Simulation summary

Formula	Space group	Case	observed	Functional	Result
ZrTaCu2	P4mm	+1% biaxial strain in the (001) plane	-	GGA-PBEsol	lattice constant a 4.498 Å; lattice constant c 9.329 Å; density 10.54 g/cm³; mean distance to the nearest neighbour 2.694 Å; shortest distance from Cu to its first shell of neighbours 2.640 Å; longest distance from Cu to its first shell of neighbours 3.394 Å
Pd1 S1 Se1	Pca2_1	biaxial ε_∥ = -0.75%, (001) plane	-	rVV10	lattice constant a 7.533 Å; lattice constant b 5.809 Å; lattice constant c 5.777 Å; density 5.714 g/cm³; mean distance to the nearest neighbour 2.316 Å; shortest distance from Pd to its first shell of neighbours 2.379 Å
TiPtSe2Te2	P3m1	-	-	PBE+D3(BJ)	lattice constant a 3.781 Å; lattice constant c 22.22 Å; density 7.923 g/cm³; mean distance to the nearest neighbour 2.613 Å; shortest distance from Ti to its first shell of neighbours 2.567 Å; longest distance from Ti to its first shell of neighbours 2.801 Å
Mg2Zn3S4Se	R3m	+3% biaxial strain in the (0001) plane	-	GGA-PBEsol	lattice constant a 4.029 Å; lattice constant c 46.84 Å; density 3.420 g/cm³; mean distance to the nearest neighbour 2.373 Å; shortest distance from Mg to its first shell of neighbours 2.437 Å; longest distance from Mg to its first shell of neighbours 2.585 Å
LiAgGeO3	Pmm2	-	-	GGA-PBE	lattice constant a 3.083 Å; lattice constant b 10.68 Å; lattice constant c 5.111 Å; density 4.647 g/cm³; mean distance to the nearest neighbour 1.870 Å
Ge4 Mn4 Sm1 Y1	P4/mmm	-	-	GGA-PBE	lattice constant a 3.960 Å; lattice constant c 10.89 Å
B2 ScCd	Pm-3m	at 1 GPa	ScCd (CsCl type, Pm-3m) at ambient pressure: a = 3.513 Å (298 K)	GGA-PBE	lattice constant a 3.528 Å; density 5.951 g/cm³; mean distance to the nearest neighbour 3.055 Å; mean distance from the Sc site to its 8 nearest neighbours 3.055 Å
Nb1 Ru2 Ta1	P4mm	biaxial ε_∥ = +1.5%, (110) plane	-	r²SCAN	lattice constant a 3.050 Å; lattice constant c 27.70 Å; density 12.28 g/cm³; mean distance to the nearest neighbour 2.679 Å; shortest distance from Ru to its first shell of neighbours 2.613 Å; longest distance from Ru to its first shell of neighbours 3.348 Å
Ga12 V1 Y4	Im-3m	-	-	GGA-PBE	lattice constant a 8.660 Å
Ni	-	spin-unpolarized	Ni (Fm-3m): density 8.85 g/cm³ (99.0% Ni, annealed); Ni (fcc, Fm-3m): a = 3.52 Å (298 K)	GGA-PBEsol	lattice constant a 3.454 Å; density 9.460 g/cm³; mean distance to the nearest neighbour 2.442 Å
Al4 P1 Sb3	P-43m	uniaxial strain ∥ [111]: +3%	-	GGA-PBEsol	lattice constant a 6.024 Å; density 3.833 g/cm³; mean distance to the nearest neighbour 2.528 Å; shortest distance from Al to its first shell of neighbours 2.446 Å; longest distance from Al to its first shell of neighbours 2.691 Å; mean transverse strain -0.630 %
MnFe2Co4Ni5	Pmmm	+2.4% uniaxial strain along [001]	-	GGA-PBEsol	lattice constant a 3.466 Å; lattice constant b 3.468 Å; lattice constant c 10.62 Å; density 9.048 g/cm³; mean distance to the nearest neighbour 2.452 Å; shortest distance from Fe to its first shell of neighbours 2.452 Å
Cr2 K3 Na1 O8	P-3m1	uniaxial strain ∥ [0001]: -3%	unstrained Cr2 K3 Na1 O8 (hexagonal, P-3m1): density 2.767 g/cm³; unstrained Cr2 K3 Na1 O8 (P-3m1): a = 5.857, c = 7.521 Å (X-ray diffraction)	GGA-PBE	lattice constant a 5.986 Å; lattice constant c 7.396 Å; density 2.693 g/cm³; mean distance to the nearest neighbour 1.924 Å; shortest distance from Na to its first shell of neighbours 2.388 Å; longest distance from Na to its first shell of neighbours 2.388 Å
Cd1 O2 Zn1	R3m	biaxial ε_∥ = -1%, (0001) plane	-	GGA-PBEsol	lattice constant a 3.321 Å; lattice constant c 17.11 Å; density 6.394 g/cm³; mean distance to the nearest neighbour 2.007 Å; shortest distance from Cd to its first shell of neighbours 2.153 Å; longest distance from Cd to its first shell of neighbours 2.174 Å
Ga4 N6 Sc1 Y1	Cm	biaxial ε_∥ = -2.4%, (001) plane	-	GGA-PBE	lattice constant a 5.719 Å; lattice constant b 9.932 Å; lattice constant c 5.391 Å; density 5.388 g/cm³; mean distance to the nearest neighbour 1.985 Å; shortest distance from Y to its first shell of neighbours 2.226 Å
β-quartz SiO2	-	uniaxial strain ∥ [1-100]: -1.5%	unstrained SiO2 (β-quartz, P6222): a = 5.01, c = 5.47 Å (high-temperature phase), density 2533 kg/m³ (high-temperature phase)	GGA-PBEsol	lattice constant a 5.031 Å; lattice constant c 5.610 Å; density 2.413 g/cm³; mean distance to the nearest neighbour 1.615 Å; shortest distance from Si to its first shell of neighbours 1.614 Å; longest distance from Si to its first shell of neighbours 1.617 Å